Simulation summary

- barium manganese oxide (BaMn3O4) [Pmn2_1, No. 31]: PBE+U magnetization M 0.6 Bohr magnetons per atom
- Hf2AsTe [R3m, No. 160]: r2SCAN meta-GGA cell volume per atom 22 Å³ per atom
- spinel LiCr2O4: r2SCAN+U cell volume per atom 10 Å³ per atom
- barium osmium germanide (BaOs2Ge2) [I4/mmm, No. 139]: r2SCAN meta-GGA magnetization M 0.0 Bohr magnetons per atom
- calcium copper thorium selenide (Ca2Cu2ThSe5) [C2/m, No. 12]: HSE06 hybrid DFT calculated bandgap energy 1.3 eV
- sodium lithium fluoride (NaLi2F3) [P-3m1, No. 164]: r2SCAN meta-GGA ρ 2.79 g cm⁻³, ΔE vs. competing phases 38 meV/atom, cohesive energy Ec 4.20 eV per atom
- calcium ruthenium hydride (Ca2RuH4) [I4/mmm, No. 139]: r2SCANh calculated Eg^dir 0.48 eV, ρ 3.41 g cm⁻³, ΔE vs. competing phases 59 meV/atom
- Cs2AgBiBr6 [P4/mmm]: HSEsol calculated bandgap energy 0.8 eV [observed: Cs2AgBiBr6 (double perovskite, Fm-3m): band gap = 1.95 eV (diffuse reflectance)]
- silver gold bromide (AgAuBr2) [C2/m, No. 12]: r2SCAN meta-GGA cell volume per atom 28 Å³ per atom
- sodium aluminum sulfide (NaAlS2) [I4/mcm, No. 140]: r2SCANh calculated Eg^dir 4.82 eV, ρ 2.38 g cm⁻³, ΔE vs. competing phases 44 meV/atom
- calcium iron oxide (CaFe2O4) [P-1, No. 2]: r2SCAN+U calculated bandgap energy 2.2 eV [observed: CaFe2O4 (orthorhombic, Pnma): band gap = 1.9 eV]
- lanthanum titanium oxide (La2TiO5) [P2_1/m, No. 11]: r2SCAN meta-GGA ρ 5.46 g cm⁻³, ΔE vs. competing phases 36 meV/atom, cohesive energy Ec 6.99 eV per atom [observed: La2TiO5 (Pnma): density = 5500 kg/m³]
- cobalt vanadium oxide (CoVO3) [P-1, No. 2]: r2SCAN meta-GGA ρ 5.31 g cm⁻³
- Ti-Ta-Ir compound TiTa3Ir4 [P4/mmm, No. 123]: DFT (PBE) cell volume per atom 16 Å³ per atom
- silver copper iodide (AgCuI2) [I-42d, No. 122]: HSE06 hybrid DFT calculated Eg^dir 2.43 eV
- titanium gallium boride (Ti3GaB4) [P-6m2, No. 187]: DFT (PBE) cell volume per atom 11 Å³ per atom
- fcc Ca: r2SCAN meta-GGA enthalpy of formation 0.0 eV per atom
- silver nickel fluoride (AgNiF3) [I4/mcm, No. 140]: r2SCAN meta-GGA magnetization M 0.0 Bohr magnetons per atom
- Co(OH)3·H2O [P2_1, No. 4]: r2SCAN+U+rVV10 cell volume per atom 7 Å³ per atom
- potassium barium hafnium oxide (K2BaHfO4) [P2/c, No. 13]: r2SCAN meta-GGA enthalpy of formation -2.7 eV per atom
- Sc-Ru-Pt-Ga compound Sc6RuPtGa [Immm, No. 71]: r2SCAN meta-GGA magnetization M 0.1 Bohr magnetons per atom
- lanthanum magnesium carbide (La3MgC) [Pm-3m, No. 221]: r2SCAN meta-GGA ρ 5.04 g cm⁻³, ΔE vs. competing phases 53 meV/atom, cohesive energy Ec 4.35 eV per atom, total DOS at the Fermi energy 1.33 per eV per atom
- ZnBeGe2N4 [P-4m2, No. 115]: r2SCANh enthalpy of formation -0.5 eV per atom
- manganese molybdenum oxide (Mn2MoO6) [P312, No. 149]: r2SCAN+U magnetization M 0.2 Bohr magnetons per atom
- Rb2YIO6 [Fm-3m]: DFT (PBE) calculated Eg^dir 1.86 eV
- Os2ReS4Cl3 [Cm, No. 8]: DFT (PBE) cell volume per atom 32 Å³ per atom
- tantalum niobium telluride (TaNbTe) [P4/nmm, No. 129]: r2SCAN+rVV10 cell volume per atom 22 Å³ per atom
- copper iron sulfide (CuFe4S4) [Pmmn, No. 59]: r2SCAN+rVV10 calculated bandgap energy 0.2 eV
- Mg-Ni-Sn compound Mg12Ni2Sn3 [I4/mmm, No. 139]: r2SCAN meta-GGA cell volume per atom 21 Å³ per atom
- NaFeSe2 [Pna21]: r2SCAN meta-GGA calculated bandgap energy 1.1 eV
- cubic Co3O4: r2SCAN+U degree of spin polarisation of a current flowing in the best direction 0.0 %, maximal altermagnetic spin-splitting energy 0.00 eV, average altermagnetic (AM) splitting of opposite-spin bands 0.000 eV
- beryllium molybdenum oxide (BeMoO4) [P6_422, No. 181]: r2SCAN meta-GGA enthalpy of formation -2.4 eV per atom